Computed values

[r2SCAN] monoclinic Ta2VC3 (C2/c): density of states within about 0.4 eV of the Fermi level = 0.422 states/eV per atom, energy relative to the Immm order = -2.601 meV/atom
[PBEsol] hexagonal Cs3AgO (P63/mmc), -3% (10-10) biaxial strain, out-of-plane dimension fixed: mean distance to the nearest neighbour = 2.979 Å, shortest distance from Cs to its first shell of neighbours = 2.757 Å, longest distance from Cs to its first shell of neighbours = 2.771 Å
[PBE] HfZrNb2N4 (P2/m): volume = 11.3 Å³ per atom
[r2SCAN] cubic perovskite CsCdF3 (Pm-3m), (001) biaxial strain, ε = +2%: energy relative to the unstrained cell = 4.701 meV/atom, mean in-plane stress, positive in tension = 2.392 GPa
[PBE] trigonal NiCo2Al3 (P-3m1): volume = 11.8 Å³ per atom
[PET-OMAD-S (machine-learned potential)] tetragonal GeBiInSe4 (I-4m2): formation energy = -0.26 eV per atom
[HSE06@PBE] hexagonal MgCdSe2 (P63mc), cell parameters taken from MgZnSe2: calculated smallest direct gap = 2.443 eV
[r2SCAN] rhombohedral Bi, (0001) biaxial strain, ε = -1%: strain normal to the (0001) plane = 1.602 %
[MACE-MPA-0 (machine-learned potential)] SnZn4O5 (R3m): volume = 13.5 Å³ per atom
[PBE] monoclinic LiGaS2 (P21) (remark: doubtful: it includes the strain energy of another functional's geometry): formation energy = -0.98 eV per atom
[PBE] cubic SiSn (Fm-3m): formation energy = 0.38 eV per atom
[SCAN] trigonal Mg2ZnO3 (P-3m1): mean electron effective mass = 0.33 electron masses
[PBE] tetragonal Hf2Ge (I4/mcm), (001) biaxial strain, ε = -1%: density of states within about 0.2 eV of the Fermi level = 0.394 states/eV per atom, mean in-plane stress, positive in tension = -3.004 GPa
[GW (G₀W₀@PBE)] rhombohedral Al2AsSb (R3m), (11-20) biaxial strain, ε = +2%: calculated band gap = 0.87 eV
[PBE] trigonal WMoB4 (P-3m1), ordered, space group P-3m1, 0% unlike pairs: density of states within about 0.4 eV of the Fermi level = 0.287 states/eV per atom
[PET-MAD-S 1.6 (machine-learned potential)] cubic AlP (F-43m), cell parameters taken from AlAs: shear modulus (Hill average) = 43.53 GPa, Young's modulus (Hill average) = 102.4 GPa, elastic constant C11 = 95.26 GPa, elastic constant C12 = 31.45 GPa, elastic constant C44 = 53.60 GPa, Poisson's ratio (Hill average) = 0.176
[PBEsol] rhombohedral In4P3As (R3m), (0001) biaxial strain, ε = -2%: calculated smallest direct gap = 0.222 eV
[rigid-ion Morse (force field)] monoclinic MgZnO2 (Cm), ordered, space group Cm, 56% unlike pairs: volume = 11.8 Å³ per atom
[PBEsol] orthorhombic LiBiZr2Se6 (Pmm2), under 2 GPa: lattice constant a = 5.077 Å, lattice constant b = 10.21 Å, lattice constant c = 5.246 Å, density = 5.324 g/cm³, mean distance to the nearest neighbour = 2.566 Å, shortest distance from Bi to its first shell of neighbours = 2.782 Å
[PBE] ScCu2GaO4 (P-3m1), at 6 GPa: volume = 11.8 Å³ per atom
[rigid-ion Morse (force field)] tetragonal Ba3Ti2SnO9 (P4/mmm), under 8 GPa: volume = 12.7 Å³ per atom
[RPBE] cubic perovskite SrCoO3 (Pm-3m), (001) biaxial strain, ε = -1%: net magnetic moment = 0.47 μB per atom [expt.: unstrained SrCoO3 (cubic perovskite, Pm-3m): saturation moment per atom 0.5 μB]
[PBEsol] hexagonal AgBeAs (P63/mmc) (remark: doubtful): elastic constant C44 = 22.39 GPa, Poisson's ratio (Hill average) = 0.395, longitudinal speed of sound in a polycrystal = 4.615 km/s, transverse speed of sound in a polycrystal = 1.925 km/s, elastic Debye temperature = 258.5 K
[PBEsol] orthorhombic CrVO4 (Cmmm): density of states within about 0.2 eV of the Fermi level = 0.345 states/eV per atom, spin polarisation near the Fermi level = 85.89 %, largest spin moment on one atom = 2.013 μB [expt.: CrVO4 (Cmcm): ordered moment 2.1 μB (powder, for Cr, 4.2 K, low-resolution neutron diffraction)]
[HSE06@PBE] zinc-blende ZnS (F-43m): calculated band gap = 3.42 eV [expt.: band gap 3.84 eV (β, zincblende)]
[PBE] monoclinic SbPO5 (Cc): mean electron effective mass = 0.70 electron masses
[PET-MAD-S 1.6 (machine-learned potential)] high-temperature clinoenstatite (MgSiO3), (001) biaxial strain, ε = -3%: volume = 10.4 Å³ per atom [expt.: unstrained MgSiO3 (Pbca): volume 10.41 Å³/atom (diffraction)]
[PBE] hexagonal TaMoTe4 (P-6m2): density of states within about 0.2 eV of the Fermi level = 0.525 states/eV per atom
[r2SCAN] tetragonal Ga3As2Sb (I-4m2): volume = 24.7 Å³ per atom
[PBEsol] orthorhombic GaAl7N8 (Pmm2), +1.5% uniaxial strain parallel to [001] (remark: doubtful): hole mass (harmonic mean over directions) = 1.075 m_e
[RPBE] spinel CdCr2S4 (Fd-3m): net magnetic moment = 0.86 μB per atom [expt.: net moment 0.857 μB/atom (at 2 K, by SQUID magnetometry, on a single crystal)]
[Tersoff (force field)] 14H-SiC (P3m1), +0.8% uniaxial strain parallel to [11-20]: energy relative to the unstrained cell = 1.003 meV/atom, uniaxial stress, positive in tension = 3.978 GPa